Calculated properties

CaHo6Se8 (Fm-3m) / DFT-r2SCAN / density 7.44 g/cc / decomposition energy (negative if stable) 17 meV per atom / N(E_F) 0.24 per eV per atom
Ge₁₀Rh₄Tm₅ (P4/mbm, no. 127) / DFT-r2SCAN / min. mode Gruneisen parameter at Γ (wavenumbers over 50 cm⁻¹) 0.36 / mode Grüneisen parameter of the highest-frequency zone-center phonon 1.66 / dω/dP of the highest-frequency Γ-point mode 3.83 cm⁻¹ per GPa / highest zone-centre vibrational wavenumber excluding the longitudinal-optical (LO) shift 279 1/cm / pressure coefficient of the highest-frequency Raman mode 5.05 cm⁻¹ per GPa / B (hydrostatic compression) 121 GPa
Pr₁₀Sb₃Te₃ (P6̄2m, no. 189) / phonons alone in r2SCAN, at 300 K / mean free path of conduction electrons at 300 K with the r2SCAN meta-GGA 7.0 nm
In₅Te₃ (Cmcm, no. 63), (1 1 3)-oriented surface / r2SCAN+rVV10 (remark: perhaps lowered by a distortion) / surface energy γ 0.32 J/m^2
Ca₅Hg₃ (I4/mcm, no. 140) / DFT-r2SCAN / bulk modulus B_0 32 GPa
Mo₂NZr (P4/nmm, no. 129) / DFT-r2SCAN / root mean square Fermi velocity 4.31 10⁵ m/s / plasma energy along the a direction 4.70 eV / plasma frequency for light polarized along b 4.70 eV / ω_p (E ∥ c) 2.74 eV
Zr3Ru (Cmcm) / DFT-r2SCAN / magnetic moment 0.00 μB per atom
MgN₂Ti (I4₁/amd, no. 141) / a calculation of effective masses (r2SCAN on HSE06's structure, without spin-orbit coupling) / electron density-of-states effective mass 0.48 mₑ / hole density-of-states effective mass 0.74 mₑ / direction-averaged hole mass 0.55 mₑ / smallest splitting between the lowest and next conduction bands near the conduction band minimum 1.42 eV / m*_e along the lightest axis 0.23 mₑ / electron effective mass in the heaviest direction 2.30 mₑ
BiTi₆Tl (Amm2, no. 38) / DFT-r2SCAN / mean atomic volume 18.7 Å3/atom
OSn (Cmcm, no. 63) / DFT-HSE06 / calculated band-gap energy 1.76 eV; vs measured: OSn (P4/nmm): band gap 0.7 eV
sigma-phase AlTa₂ / r2SCAN, with independent particles / extinction coefficient k of the film at 365 nm 2.78 / film refractive index at 365 nm 2.38
Mg5VRh6 (Cmmm) / phonons alone in r2SCAN, at 300 K / r2SCAN electron mean free path at 300 K, including any spin-orbit correction 12.6 nm / ρ_ph(300 K) from r2SCAN with any SOC correction 10.73 μΩ-cm
C₄MoTi₃ (R3̄m, no. 166), (011̄8)-oriented surface / DFT-r2SCAN / vacuum work function 4.01 eV
Al₂PSb (P4̄m2, no. 115) / DFT-HSE06 / ΔE_f -0.44 eV per atom
Ge₄SeSnTe₄ (R3m, no. 160) / HSE06+D3 / ΔE_f -0.15 eV per atom
MgBe2Se3 (Cc) / DFT-r2SCAN / mean atomic volume 19.9 Å3/atom
InN₄PZn₂ (Pmn2₁, no. 31) / DFT-HSE06 / calculated band-gap energy 2.81 eV
Cs2SmF5 (Pnma) / r2SCAN+rVV10 / ΔE_f -3.76 eV per atom
SrMnO2Br (Cmcm) / Boltzmann equation in r2SCAN+U (remark: without scattering by spins) / ratio of maximum to minimum directional lattice thermal conductivity at 300 K from the Boltzmann transport equation with r2SCAN+U 6.42 / smallest principal value of the lattice thermal conductivity tensor at 300 K from the Boltzmann transport equation with r²SCAN+U 1.31 W/m·K / average κ_lat (r2SCAN+U, 300 K) 4.39 W/m·K
monoclinic Cr₂K₃NaO₈ / DFT-r2SCAN / mean atomic volume 15.7 Å3/atom; vs measured: volume 15.88 Å³/atom (diffraction)
HgMg₂Se₄Zn (I4̄2m, no. 121) / DFT-HSE06 / mean atomic volume 26.2 Å3/atom
Ag₂CaS₄Sn (P4̄2m, no. 111) / DFT-r2SCAN / bulk modulus B_0 50 GPa
NPbTi₃ (Cmcm, no. 63), (0 1 1)-oriented surface / DFT-r2SCAN / surface energy γ 1.58 J/m^2
monazite-type CaSeO4 (P21/c) / r2SCAN+rVV10 / ΔE_f -1.86 eV per atom; vs measured: CaSeO4 (phase not stated): formation enthalpy -265.25 kcal/mol, or -1.9171 eV/atom (298 K)